| Crystal | Symmetry | System | Method | Remark | Result | experimental value |
|---|---|---|---|---|---|---|
| body-centered cubic lithium | - | - | PET-OMAD-S (machine-learned potential) | - | shear modulus (Hill average) 3.24 GPa; Young's modulus (Hill average) 9.00 GPa; elastic constant C11 13.54 GPa; elastic constant C12 13.12 GPa; elastic constant C44 9.83 GPa; Poisson's ratio (Hill average) 0.387 | shear modulus = 4.3 GPa (bcc), Young's modulus = 7.82 GPa (acoustic pulse-echo), C11 = 13.4 GPa (single crystal), C12 = 11.28 GPa (single crystal, 300 K), C44 = 8.78 GPa (bcc, single crystal, 298 K), Poisson's ratio = 0.36 (bcc) |
| tungsten ditelluride | - | ultrathin sheet, ΔL/L0 = +1.6% along the in-plane direction orthogonal to a shortest lattice vector, other dimensions clamped | r²SCAN | - | electron affinity 3.6 eV | - |
| CoCu | Pm-3m, no. 221 | - | LDA | doubtful: it includes the strain energy of another functional's geometry | energy relative to the P2/m structure 127.3 meV/atom | - |
| calcium orthostannate | Pbam, no. 55 | - | PBE | - | volume 13 Å³/atom | volume = 13.02 Å³/atom (diffraction) |
| HfZr2NbO8 | Pmm2, no. 25 | +1.6% axial strain in the [001] direction | PBE | - | energy relative to the unstrained cell 1.855 meV/atom; uniaxial stress, positive in tension 3.466 GPa | - |
| CV2 | P-3m1, no. 164 | - | PET-MAD-S 1.6 (machine-learned potential) | - | volume 11 Å³/atom | CV2 (Pbcn): volume = 10.99 Å³/atom (diffraction) |
| Zn2InGaO5 | P6_3/mmc, no. 194 | ε_biax = +1.5% in the (0001) plane | PBE | - | volume 12 Å³/atom | - |
| silver orthovanadate | P-1, no. 2 | ε_biax = +2% in the (001) plane | PBEsol | doubtful: it relaxed to a cell whose proportions differ from the given one's by over 8% | hole mass (harmonic mean over directions) 1.114 m_e; energy relative to the unstrained cell 1.460 meV/atom; mean in-plane stress, positive in tension 1.030 GPa | - |
| MgAl2SnO6 | R32, no. 155 | under an applied pressure of 12 GPa | LDA | - | mean electron mass 0.36 m_e | - |
| zircon-type ZrSiO4 | - | - | PW91 | doubtful | mean electron mass 3.04 m_e | - |
| AlGaO3 | R3c, no. 161 | ε_biax = +1% in the (11-20) plane | HSE06@PBE | - | theoretical band gap 5.5 eV | AlGaO3 (alloy, R-3c): band gap = 6.45 eV (film, XPS energy-loss onset) |
| Y5Al3N8 | C2/m, no. 12 | - | r²SCAN | - | volume 13 Å³/atom | - |